Formula, Symmetry, System, experimental value, Functional, Remark, net spin moment [μ_B/atom]
Mn5O12V4, "C2/c, no. 15", -, -, LDA, -, 1.36
Co2Ni13, "C2/m, no. 12", -, -, r2SCAN, -, 0.89
Li2Mn2Na12O9, "P-3, no. 147", -, -, PBE+U, -, 0.40
HfZr3Co4Pt4In4, P-43m, spins up-up-down-down, -, WC, -, 0.00
Ba3Fe2O9Ru, "P-3m1, no. 164", -, -, OFR2, -, 0.68
CdCuO2, I-42d, -, -, PBEsol, -, 0.23
Co2InMn, "Fm-3m, no. 225", -, -, optB88-vdW, -, 1.08
Fe6PdPt, "C2/m, no. 12", C2/m configuration, -, PBEsol, -, 2.06
FeGe2Mn, "P4/mmm, no. 123", "-2.25% biaxial strain parallel to (100), zero out-of-plane strain", -, r2SCAN, doubtful: this method may have relaxed the cell to another structure than the given one, 1.03
CrGaPt2, "P4/mmm, no. 123", -, -, PBEsol, -, 0.00
Co3Ni2Rh, "Amm2, no. 38", -, -, r2SCAN, -, 1.35
Co3Ti2Si, P-3m1, -, -, WC, -, 0.38
AlBi2O6Ru, "R-3, no. 148", -, -, r2SCAN, -, 0.10
CoH2O2, -, "free-standing 2D crystal, parallel spin configuration", -, PBEsol, -, 0.60
RbMnCl3 (rubidium trichloromanganate), "P4/mbm, no. 127", parallel spin configuration, -, LDA, -, 1.00
Mn6PbTe7, "R3m, no. 160", -, -, PBEsol, doubtful, 0.70
UCuP2, I4/mmm, +1.5% biaxial strain in the (001) plane, "unstrained UCuP2 (I4/mmm): saturation moment per atom = 0.245 μB (single crystal, magnetisation)", PBEsol, -, 0.38
NiPd3, "Cmmm, no. 65", constrained to the PtPd3 lattice, -, LDA, -, 0.41
CrPPt5, "P4/mmm, no. 123", parallel spin configuration, -, AM05, -, 0.46
Mo5N7VZr, "R3m, no. 160", -, -, PBEsol, -, 0.02
CaCu6GdLa, "P-6m2, no. 187", -, -, HSE06, -, 0.85
Cr3Mn2RuTa2, "Pmmm, no. 47", constrained to the Mn2V2Cr3Ru lattice, -, PBEsol, -, 0.23
Cr2CuIO6, "R3, no. 146", -, -, HISS, -, 0.60
Co2CrGaO6, "R3, no. 146", -1.6% equibiaxial strain in (0001), -, WC, -, 0.30
NiO6SnY2, "P4/mmm, no. 123", -, -, HSE03, -, 0.20
perovskite KNiF3, Pm-3m, -, -, PBEsol, -, 0.00
Ni2SSe, P-4m2, on the lattice of Pt2SSe, -, PBEsol+SOC, doubtful, 0.04
Al4CoNb2, "Cm, no. 8", ferromagnetic (010) planes stacked antiferromagnetically, -, HSE06, -, 0.00
Ga5PtU, "P4/mmm, no. 123", -, -, r2SCAN, doubtful, 0.16
FeCN2 (iron cyanamide), "Cmcm, no. 63", -, -, HSEsol, -, 0.00
FePt2B, Pnma, -, -, PBEsol, -, 0.70
MgVO3, R-3, spins ferromagnetic, -, r2SCAN-L, -, 0.20